Formula; Symmetry; Case; Theory; Remark; Result; experiment
Cu3AgBr4; P-43m; -1% biaxial strain in the (001) plane; GGA-PBE; -; "density 5.057 g/cm3; average nearest-neighbor distance 2.522 Å; minimum first-shell coordination distance d_min of Ag 2.701 Å; maximum first-shell bond length around silver 2.701 Å; ε_zz (z normal to the (001) plane) 1.544 %"; -
hexagonal ReB2; P63/mmc; -; PET-OMAD-S (machine-learned potential); -; cell volume per atom 9.0 A^3/atom; volume 9.08 Å³/atom (diffraction)
RuGa; Pm3̄m, no. 221; at the lattice parameters of RuSi; PET-OMAD-S (machine-learned potential); without LO-TO splitting; ω_max(Γ) 268 cm^-1; -
K₂NaFeF₆; Fm3̄m, no. 225; -; GGA-PBE; -; magnetization M 0.50 μB/atom; -
ordered InTe₀.₅Se₀.₂₅S₀.₂₅; P3m1, no. 156; -; PBE+D3(BJ); -; cell volume per atom 31.1 A^3/atom; -
TiTaRe2; Pmmm; -; GGA-PBEsol; -; "cell length a 3.122 Å; lattice parameter b 4.356 Å; c-axis lattice parameter 4.503 Å; density 16.30 g/cm3; average nearest-neighbor distance 2.680 Å; minimum first-shell coordination distance d_min of Ti 2.680 Å"; -
LiAuCl2; Amm2; -; GGA-PBEsol; -; cell volume per atom 20.1 A^3/atom; -
ordered Cd₀.₂₅Hg₀.₂₅Zn₀.₅Se; P3m1, no. 156; biaxial ε_∥ = +1%, (0001) plane; r²SCAN; -; calculated E_g (direct) 0.695 eV; -
monoclinic InSe; C2/m; at 1 GPa; LDA; -; calculated E_g (direct) 0.842 eV; InSe (layered) at ambient pressure: smallest direct gap 1.42 eV (optical)
HfSSe; P2/m, no. 10; +1% [001] uniaxial strain; PET-OMat-S+D3(BJ) (machine-learned potential); -; "E_strain 0.863 meV per atom; σ_uniaxial (tensile > 0) 1.214 GPa"; -
Ga₄N₃As; P3m1, no. 156; -; GGA-PBEsol; -; formation enthalpy -0.28 eV/atom; -
VOBr; -; sheet, +4% biaxial strain in its plane; r²SCAN; -; VBM depth below vacuum 5.79 eV; -